With optB88-vdW, we obtain for orthorhombic Ga₂PbS₂Se₂ in #66 a formation energy per atom of -0.71 eV/atom.
With HSE06 hybrid DFT, we obtain for monoclinic PbSn₂Pd₆Ca₃ in #12 a theoretical energy band gap of 0.00 eV.
Calculations on tetragonal CuIrMg₄ in #97 (at 10 GPa) with HSE06 hybrid DFT yield a theoretical energy band gap of 0.00 eV.
With r2SCAN meta-GGA, we obtain for hexagonal AlB₂N₃ in #186 (-1.5% biaxial strain in the (0001) plane) an energy relative to the unstrained structure of 8.110 meV/atom and an avg. in-plane stress (+ = tension) of -11.44 GPa.
Calculations on tetragonal scheelite VBiO₄ (-3% biaxial strain in the (110) plane) with r2SCAN meta-GGA yield an atomic volume of 12.3 A^3/atom. As measured, unstrained VBiO4 (Pbcn) has a volume of 13.46 Å³/atom (diffraction).
Calculations on tetragonal In₂BaSe₄ in #97 with HSE06 hybrid DFT yield a density of 5.071 g/cm^3, an average nearest-neighbor distance of 2.726 Å, a unit-cell parameter a of 8.146 Å, a lattice parameter c of 6.740 Å and a mean nearest-neighbour (NN) distance of selenium for a coordination number of 2 of 2.604 Å.
Calculations on 3R-InCuO₂ (+1.5% uniaxial strain along [11-20]) with r2SCAN meta-GGA yield an atomic volume of 13.8 A^3/atom. In experiments on unstrained InCuO2 (R-3m), the volume is 13.60 Å³/atom (diffraction).
With HSE06 hybrid DFT, we obtain for tetragonal GaAlTa₈Ge₂ in #89 (+1.2% biaxial strain in the (001) plane) (remark: doubtful) an energy relative to the unstrained structure of 6.174 meV/atom.
Calculations on SrLaNi2N2 in P-4m2 with HSE06 hybrid DFT yield an atomic volume of 16.6 A^3/atom.
Calculations on rhombohedral AuZr₂C in #166 with MACE-MPA-0 (machine-learned potential) yield a formation energy per atom of -0.71 eV/atom.
With r2SCAN+rVV10, we obtain for Fe2InPb in Imm2 (remark: doubtful: it includes the strain energy of another functional's geometry) a FeIn–FePb mixing energy (P6/mmm endmembers as reference) of -25.51 meV/atom.
Calculations on monoclinic P₈SeS₃ in #8 with HSE06+D3(BJ) yield a theoretical energy band gap of 0.87 eV.
Calculations on trigonal Al₂Ga₂AsSb₃ in #156 (+1% biaxial strain in the (11-20) plane) with r2SCAN meta-GGA yield a unit-cell parameter a of 4.287 Å, a lattice parameter c of 14.21 Å, a density of 4.687 g/cm^3, an average nearest-neighbor distance of 2.596 Å, a d_min(Al–first shell) of 2.643 Å and a maximum distance from Al to its first-shell neighbors of 2.697 Å.
With HSE06 hybrid DFT, we obtain for tetragonal Ga₂PdV in #123 a formation energy per atom of -0.50 eV/atom.
Calculations on rhombohedral RhSrF₆ in #148 with SevenNet-l3i5 (machine-learned potential) yield an atomic volume of 16.7 A^3/atom.
Calculations on orthorhombic Nb₂TiCN₂ in #38 with LAK yield a N(E) within ~0.2 eV of EF of 0.690 states/eV per atom.